Simulation summary

LAK run on SnGeHf₂O₆, Zr-on-Hf substitution (Zr_Hf) in a sheet, 1 out of 6 (remark: doubtful) finished: CBM depth below vacuum = 2.71 eV
r2SCAN meta-GGA run on Ga₈Se₅S₃, freestanding sheet finished: CBM depth below vacuum = 3.62 eV
HSE06@PBE run on wurtzite ZnO (space group P6₃mc), (101̄0) surface, 5.6 Å thick film finished: CBM depth below vacuum = 4.37 eV [measured: electron affinity 4.6 eV ((10-10) face)]
DFT (PBE) run on Y2O2Se (space group P-3m1), (11-20) surface, 5.8 Å film finished: CBM depth below vacuum = 2.44 eV
DFT (PBE) run on Ga4GeS8 (space group C2/m), (110) surface, 3.5 Å film (remark: doubtful: the cells may differ in a second way, such as a distortion that only some of them made, so their differences needn't come from the stated change) finished: CBM depth below vacuum = 5.00 eV
r²SCAN+D4 run on InGaS₂ (space group P3̄m1), freestanding sheet, 1-layer-thick film (remark: doubtful) finished: CBM depth below vacuum = 4.40 eV
DFT-LDA run on In₂GaAsP₂ (space group Cc), (0 1 0) surface, 6.2 Å thick film finished: CBM depth below vacuum = 4.83 eV
DFT-LDA run on Pb3Sn2S5 (space group C2/m), (010) surface, 11.7 Å film finished: CBM depth below vacuum = 3.57 eV
DFT (PBE) run on MgZn4S4Se (space group R3m), (11-20) surface, 7.8 Å film finished: CBM depth below vacuum = 3.60 eV
r2SCAN meta-GGA run on KO₃Cl, (010)-oriented slab, around 8 angstroms thick, outermost oxygen swapped out for sulfur finished: CBM depth below vacuum = 2.62 eV
r2SCAN meta-GGA run on Pb₄S₃Se (space group R3̄m), (101̄0) surface, 3.6 Å thick film finished: CBM depth below vacuum = 3.63 eV
DFT (PBE) run on β-HgS, (1 1 0) surface, 8.3 Å thick film finished: CBM depth below vacuum = 4.77 eV